Computed values

Within r2SCAN+rVV10, HfSn2S5Se (Cm) is found to have a density of 5.144 g/cm³, a mean distance to the nearest neighbour of 2.564 Å, a lattice constant a of 13.70 Å, a lattice constant b of 3.670 Å, a lattice constant c of 8.713 Å and a β of the conventional cell of 105.1 °.
PbS2 (Pnma, #62) was studied in r2SCAN, where its density equals 5.505 g/cm³, its mean distance to the nearest neighbour equals 2.360 Å, its lattice constant a equals 12.24 Å, its lattice constant b equals 5.163 Å, its lattice constant c equals 5.180 Å and its mean distance from the S site to its first shell of neighbours equals 2.737 Å.
Ir8Mg (I4/mmm, #139) was studied in r2SCAN, where its density equals 19.95 g/cm³, its mean distance to the nearest neighbour equals 2.675 Å, its lattice constant a equals 8.199 Å, its lattice constant c equals 3.868 Å and its mean distance from the Ir site to its 12 nearest neighbours equals 2.731 Å.
CuGaU (P-62m, #189) was studied in PBEsol, where its density equals 11.98 g/cm³, its mean distance to the nearest neighbour equals 2.624 Å, its lattice constant a equals 6.439 Å, its lattice constant c equals 4.299 Å and its mean distance from the Cu site to its 9 nearest neighbours equals 2.733 Å.
Within r2SCAN, C2LaZr (R-3m, #166) is found to have a density of 6.466 g/cm³, a mean distance to the nearest neighbour of 2.470 Å, a lattice constant a of 3.527 Å, a lattice constant c of 18.18 Å and a mean distance from the C site to its 3 nearest neighbours of 2.393 Å.
Within r2SCAN, AuSi2 (Pbca, #61) is found to have a density of 8.023 g/cm³, a mean distance to the nearest neighbour of 2.392 Å, a lattice constant a of 6.187 Å, a lattice constant b of 6.223 Å, a lattice constant c of 10.88 Å and a mean distance from the Si site to its 4 nearest neighbours of 2.472 Å.
Co5PbGe (P4/mmm) was studied in PBEsol, where its density equals 10.47 g/cm³, its mean distance to the nearest neighbour equals 2.409 Å, its lattice constant a equals 3.847 Å, its lattice constant c equals 6.158 Å and its mean distance from the Co site to its first shell of neighbours equals 2.520 Å.
Within r2SCAN, MoRh4 (I4/mmm, #139) is found to have a density of 11.98 g/cm³, a mean distance to the nearest neighbour of 2.681 Å, a lattice constant a of 2.707 Å, a lattice constant c of 19.20 Å and a mean distance from the Rh site to its 12 nearest neighbours of 2.712 Å.
Within r2SCAN, Zn2SnSiO6 (R3) is found to have a density of 6.306 g/cm³, a mean distance to the nearest neighbour of 1.863 Å, a lattice constant a of 5.069 Å, a lattice constant c of 13.26 Å and a mean distance from the Si site to its 6 nearest neighbours of 1.809 Å.
BaLaO6RuSr (F-43m, #216) was studied in r2SCAN (remark: not the ground state), where its density equals 6.003 g/cm³, its mean distance to the nearest neighbour equals 2.197 Å, its lattice constant a equals 8.530 Å and its mean distance from the La site to its 6 nearest neighbours equals 2.321 Å.
Ca4Ir2N4NiPt (Fmmm, #69) was studied in r2SCAN, where its density equals 7.268 g/cm³, its mean distance to the nearest neighbour equals 2.071 Å, its lattice constant a equals 7.318 Å, its lattice constant b equals 7.444 Å, its lattice constant c equals 14.34 Å and its mean distance from the Ni site to its 2 nearest neighbours equals 1.737 Å.
GaTe2Tl (I4/mcm, #140) was studied in PBEsol, where its density equals 7.455 g/cm³, its mean distance to the nearest neighbour equals 2.836 Å, its lattice constant a equals 8.349 Å, its lattice constant c equals 6.765 Å and its mean distance from the Tl site to its 10 nearest neighbours equals 3.493 Å. When it is measured, a = 8.429, c = 6.865 Å (diffraction).
Within r2SCAN, Al3Ti2W (Cmmm, #65) is found to have a density of 6.387 g/cm³, a mean distance to the nearest neighbour of 2.710 Å, a lattice constant a of 4.046 Å, a lattice constant b of 11.08 Å, a lattice constant c of 4.180 Å and a mean distance from the W site to its 12 nearest neighbours of 2.793 Å.
GaN5Sc3Y (Imm2, #44) was studied in HSE06, where its density equals 5.181 g/cm³, its mean distance to the nearest neighbour equals 2.211 Å, its lattice constant a equals 3.187 Å, its lattice constant b equals 4.605 Å, its lattice constant c equals 15.88 Å and its mean distance from the Y site to its 6 nearest neighbours equals 2.335 Å.
Cu2In3Ti3 (P-62m, #189) was studied in r2SCAN, where its density equals 7.384 g/cm³, its mean distance to the nearest neighbour equals 2.707 Å, its lattice constant a equals 7.175 Å, its lattice constant c equals 3.103 Å and its mean distance from the Cu site to its 11 nearest neighbours equals 2.775 Å.
TiAl2 (I41/amd) was studied in PBEsol, where its density equals 3.623 g/cm³, its mean distance to the nearest neighbour equals 2.715 Å, its lattice constant a equals 3.936 Å, its lattice constant c equals 24.11 Å and its mean distance from the Al site to its 12 nearest neighbours equals 2.801 Å. Measurements on TiAl2 (I41/amd) find a density of 3.512 g/cm³ (X-ray density) and a = 3.971, c = 24.313 Å (powder, X-ray diffraction).